Computed values

r²SCAN, corrected for spin-orbit coupling gives tetragonal PbTiO$_3$ a formation energy from the elements of -2.48 eV atom⁻¹. Experimentally, it has a formation enthalpy of -1194 kJ/mol (298 K, Kubaschewski's thermochemical tables).
PBE gives Ca$_3$Fe$_2$Si$_3$O$_{12}$ garnet a formation energy from the elements of -2.54 eV atom⁻¹. Measurements on it find a formation enthalpy of -1376.8 kcal/mol (andradite).
LAK gives NaVSi$_2$O$_6$ [C2/c] an a of 9.683 angstrom, a cell length b of 8.739 angstrom, a c-axis lattice parameter of 5.322 angstrom and a crystallographic angle β of 106.89 °. In experiments on it, a = 9.634, b = 8.741, c = 5.296 Å (on the paper's own axes).
HSE06 gives YAG (Y$_3$Al$_5$O$_{12}$) [Ia$\bar{3}$d] (remark: of the electrons alone, at long wavelengths) a refractive index of 1.82 and a birefringence magnitude of 0.000. In experiments on it, the refractive index is 1.823 (single crystal, at 589 nm, 293 K).
r²SCAN with independent particles and HSE06's gap, where absorption reaches 1 per μm predicts that yttrium gallium garnet (Y$_3$Ga$_5$O$_{12}$) (with r2SCAN cell and atomic positions) has a calculated optical band gap of 5.36 eV. Experimentally, it has an optical gap of 5.93 eV (8 K, host exciton peak).
AM05 predicts that delta-MoN [P63mc] has a formation energy from the elements of -0.52 eV atom⁻¹. Experiment gives MoN (phase not stated) a formation enthalpy of -70 kJ/mol.
PBEsol gives tetragonal BaTiO$_3$ a calculated smallest direct gap of 2.22 eV. When it is measured, the smallest direct gap is 3.05 eV (tetragonal, single crystal, 298 K, from k^2 extrapolation, optical absorption edge).
r²SCANh gives hexagonal FeGe a formation energy from the elements of 0.05 eV atom⁻¹.
PBE gives α-KHF$_2$ an a of 5.750 angstrom and a c-axis lattice parameter of 6.928 angstrom. Experimentally, it has a = 5.681, c = 6.824 Å (tetragonal).
optB88-vdW gives Bi$_2$Ge$_3$O$_9$ [P6$_3$/m] a C$_{33}$ of 79.6 GPa, a C$_{44}$ of 27.6 GPa and a C$_{66}$ of 41.9 GPa.
r²SCAN-L predicts that orthorhombic Ca$_2$Ge has an a of 7.636 angstrom, a cell length b of 4.807 angstrom and a c-axis lattice parameter of 8.978 angstrom. Experimentally, Ca2Ge (Pnma) has a = 7.734, b = 4.834, c = 9.069 Å (diffraction, on the paper's own axes).
MACE-MPA-0 (a learned potential that was trained on PBE), at its own relaxed structure and not DFT's predicts that L12 PdAu$_3$ has a volume of 17.3 Å³ per atom.
B3LYP gives rock salt RbI [Fm$\bar{3}$m] a calculated smallest direct gap of 5.01 eV. Experimentally, it has a band gap of 6.1 eV (rocksalt).
rVV10 gives Co$_2$Al$_5$ intermetallic [P6$_3$/mmc] a net spin moment of 0.00 Bohr magnetons per atom.
vdW-DF3-opt2 gives Fe2CoGa [F-43m] a spin moment per Fe atom of 2.55 μB and a spin moment per Co atom of 1.06 μB.
RPA gives rutile ZnF2 [P42/mnm] (on the r2SCAN structure) a cohesive energy (E$_c$) of 3.42 eV atom⁻¹. In the lab, it shows a cohesive energy of 244.8 kcal/mol.
PBEsol gives AuTeI [P2$_1$/c] a volume of 32.7 Å³ per atom. In experiments on it, the volume is 32.36 Å³/atom (diffraction).
PBE+D3 predicts that tetragonal BaMoO$_4$ has a bulk modulus B of 60 GPa. In experiments on BaMoO4 (I41/a), the bulk modulus is 56 GPa (scheelite, high-pressure synchrotron powder X-ray diffraction).
AFQMC, under hydrostatic pressure gives zinc blende AlP [F$\bar{4}$3m] (with r2SCAN cell and atomic positions) (remark: in a supercell of 8 atoms, carried to the infinite crystal by the RPA) a bulk modulus B of 94 GPa. In experiments on AlP (F-43m), the bulk modulus is 95 GPa.
r²SCAN0 gives YB4 [P4/mbm] a volume of 10.1 Å³ per atom. Measurements on it find a volume of 10.16 Å³/atom (diffraction).
r²SCAN+D4 gives Zr$_2$Co intermetallic [I4/mcm] a formation energy from the elements of -0.16 eV atom⁻¹. Experiment gives it a formation enthalpy of -79.19 kJ/mol, or -0.2736 eV/atom (298 K, direct synthesis calorimetry).
r²SCAN+rVV10 gives KEuGeS$_4$ [P2$_1$] a cohesive energy (E$_c$) of 4.13 eV atom⁻¹.
BLYP predicts that LaAu2Ge2 [I4/mmm] has a formation energy from the elements of -0.55 eV atom⁻¹.
rev-vdW-DF2 gives MgFe2O4 [Imma] a formation energy from the elements of -1.85 eV atom⁻¹. In experiments on MgFe2O4 (alloy, Fd-3m), the formation enthalpy is -1441 kJ/mol (298.15 K, assessed experimental thermochemistry).